Calculated properties

Compound	Space group	System	Method	Remark	Result	expt.
SrLaCu2As2	P-3m1	barium incorporated on the strontium sublattice, substitution level 1/4	PET-OMat-S (machine-learned potential)	-	substitutional energy 0.27 eV	-
(100) VNi3 surface	Pmmn	film thickness 4.0 Å	DFT-PBEsol	-	γ_surf 2.55 J/m^2	-
(010) Mg2CdO3 surface	Cc	film thickness 5.0 Å	DFT-PBEsol	-	ionisation energy 5.42 eV	-
BaNpP2O8	C2/c	neutral missing barium atom, 48-atom cell, μi = μi(pure element)	MACE-MPA-0+D3(BJ) (machine-learned potential)	-	energy of formation 7.95 eV	-
VPt8	I4/mmm	-	DFT-PBEsol	-	V/N 14.7 A^3/atom	-
Ga3PAsSb	P3m1	neutral missing arsenic atom (site 2 of 2), 36-atom cell, μi = μi(pure element)	DFT-r2SCAN	doubtful	energy of formation 2.77 eV	-
TaNbVN3	P3m1	carbon incorporated on the nitrogen sublattice (next to 3 Nb and 3 Ta), x_C = 16.7%	HSE12s	-	electronic density of states near the Fermi level (within about 0.4 eV) 0.222 states/eV per atom	-
kyanite (Al2SiO5)	-	-	DFT-r2SCAN	-	cell length a 5.572 angstrom; unit cell dimension b 7.126 angstrom; cell parameter along the c axis 7.851 angstrom	a = 7.12, b = 7.848, c = 5.574 Å (single crystal, single-crystal X-ray diffraction, on the paper's own axes)
(110) CaAuAgIn surface	F-43m	film thickness 7.3 Å	DFT (LDA)	doubtful	electronic density of states near the Fermi level (within about 0.2 eV) 0.350 states/eV per atom	-
(001) PbCdOCl2 surface	P21/c	film thickness 8.9 Å	DFT (LDA)	-	ionisation energy 6.83 eV	-
In2Ga2S5Se	C2	neutral missing sulfur atom (site 2 of 3), calculated in a cell of 30 atoms	DFT-r2SCAN	-	max. displacement of host atoms 0.517 angstrom	-
TiNb2Ga2	P4/mbm	(100) surface, 13.6 Å film	DFT-PBEsol	-	γ_surf 2.70 J/m^2	-
K2Ag2ZrTe4	C222	vanadium incorporated on the zirconium sublattice, substitution level 1/4	DFT-PBEsol	-	computed ε(lowest unoccupied) − ε(highest occupied) 0.034 eV	-
AsP2S6	P-31m	-	PET-MAD-S 1.6 (machine-learned potential)	doubtful: it includes the strain energy of another functional's geometry	E_f -0.06 eV atom⁻¹	-
CaCuPtO4	Imma	-	DFT-PBEsol	-	largest local magnetic moment (spin contribution) 0.536 Bohr magnetons	-
YbBr2	Pbcn	lutetium incorporated on the ytterbium sublattice, substitution level 1/8	DFT-HSE06	doubtful: a missing or small moment may come from starting with too little spin, or none; 4f levels left out	computed maximum bandgap in the neighbourhood of the Fermi energy 5.556 eV; computed ε(lowest unoccupied) − ε(highest occupied) 0.000 eV	-
RuPt4Cu2Al	P4/mmm	neutral aluminum antisite on the copper site (next to 4 Al and 8 Pt), calculated in a cell of 32 atoms	DFT-r2SCAN	-	average outward movement of the atoms coordinating the defect site 0.003 angstrom; max. displacement of host atoms 0.096 angstrom	-
(100) MnCo surface	Pmma	film thickness 9.7 Å	DFT (LDA)	doubtful: it includes the strain energy of another functional's geometry	γ_surf 3.48 J/m^2	-
LuCoH3	Cmcm	neutral missing cobalt atom, calculated in a cell of 30 atoms	DFT-HSE06	-	electronic density of states near the Fermi level (within about 0.4 eV) 0.072 states/eV per atom; spin polarisation near the Fermi level 46.16 %; M_tot per cell 7 Bohr magnetons; largest local magnetic moment (spin contribution) 1.466 Bohr magnetons	-
Mg3Pt3Al2	P63/mcm	neutral platinum interstitial, 32-atom cell, μi = μi(pure element)	DFT-r2SCAN	-	energy of formation 0.03 eV	-
(001) NiV2S4 surface	C2/m	film thickness 15.6 Å	DFT-PBEsol	-	average distance from each atom to its closest neighbor 2.213 angstrom; slab thickness between the outermost nuclei 14.91 angstrom; smallest interatomic separation 2.107 angstrom	-
Ir4Cu3O12	Im-3	-	DFT-r2SCAN	-	cell length a 7.360 angstrom	-
Ti4AuIn3	P4/mmm	-	DFT-HSE06	-	electronic density of states near the Fermi level (within about 0.2 eV) 0.615 states/eV per atom	-
Ca2SiTe2Se2	Cmmm	-	mBEEF	doubtful: the cell and its end members may not have kept one structure	Ca2SiSe4–Ca2SiTe4 mixing energy (Cmmm endmembers as reference) 72.25 meV atom⁻¹	-